Ba₆Sr₂₁O₂₆ in I4mm, no. 107; r²SCAN; bulk modulus B_0: 82 GPa
TaNb₂Au₂C₂ in R3̄m, no. 166; r²SCAN; bulk modulus B_0: 209 GPa
MgScReN4 in Imma; r²SCAN; bulk modulus B_0: 183 GPa
In₄Se₅S in C2/m, no. 12; r2SCAN+rVV10; bulk modulus B_0: 49 GPa
chalcopyrite ZnGeP₂ in I4̄2d, no. 122; r²SCAN; bulk modulus B_0: 84 GPa [measured: bulk modulus 79 GPa (energy-dispersive x-ray diffraction in a diamond anvil cell)]
V₅O₉ in P1̄, no. 2; r²SCAN; bulk modulus B_0: 110 GPa
Ru₇IrB₁₆ in Pmm2, no. 25; r²SCAN; bulk modulus B_0: 296 GPa
Hf3Sn2O8 in P21/c; r²SCAN; bulk modulus B_0: 73 GPa
Tl2Ti2O7 in Fd-3m; r2SCAN+rVV10; bulk modulus B_0: 187 GPa
LaCo₃Ga₄ in P4/mmm, no. 123; r²SCAN; bulk modulus B_0: 104 GPa
NaSr₂Th₂Os₆Si₆ in I4/mmm, no. 139; r²SCAN; bulk modulus B_0: 59 GPa
GaVO₄ in P3₁21, no. 152; r²SCAN; bulk modulus B_0: 16 GPa